At the DFT (PBEsol) level, orthorhombic CsKLi2Cl4 (space group Cmmm) shows an average volume per atom of 29 Å³/atom. According to r2SCAN meta-GGA, trigonal Ca2CuZn6 (space group P-3m1) has an average volume per atom of 18 Å³/atom. At the PET-OMAD-S (machine-learned potential) level, ScInN2 (space group R-3m) shows an average volume per atom of 12 Å³/atom. At the AM05 level, Cu2ZnBr4 (space group P-42m) shows an average volume per atom of 25 Å³/atom. At the DFT (PBEsol) level, monoclinic MnFe2Pt3 (space group P2/m) (remark: not the ground state) shows an average volume per atom of 14 Å³/atom. According to DFT (PBEsol), triclinic Fe4AsP3Te4 (space group P1) has an average volume per atom of 16 Å³/atom. According to r2SCAN meta-GGA, TiPtAu2 (space group Cmcm) has an average volume per atom of 16 Å³/atom. According to HSE06 hybrid DFT, tetragonal Fe3Ni4Ge (space group P4/mmm) (at 8 GPa) (remark: doubtful: the cell isn't fully relaxed) has an average volume per atom of 11 Å³/atom. According to DFT-LDA, alpha-magnesium chloride has an average volume per atom of 21 Å³/atom. In experiments on it, the volume is 21.88 Å³/atom (diffraction). According to optB88-vdW, cubic NaSrP (space group F-43m) has an average volume per atom of 29 Å³/atom. At the r2SCAN meta-GGA level, orthorhombic SiGe3 (space group Cmcm) shows an average volume per atom of 22 Å³/atom. At the r2SCAN meta-GGA level, orthorhombic NbRuIrCo (space group Pmmm) shows an average volume per atom of 14 Å³/atom.